{"compound": "CsKScBiTe4", "space_group": "P2/m", "method": "mBEEF", "mean atomic volume [Å^3/atom]": 37.6}
{"compound": "MgSnSe2", "space_group": "R-3m", "method": "r2SCAN", "mean atomic volume [Å^3/atom]": 24.2}
{"compound": "LaCuSi", "space_group": "P63/mmc", "method": "r2SCAN", "mean atomic volume [Å^3/atom]": 21.5, "experimental value": "volume 21.41 Å³/atom (diffraction)"}
{"compound": "SrTi2Pt2", "space_group": "I4/mmm", "method": "r2SCAN", "mean atomic volume [Å^3/atom]": 20.9}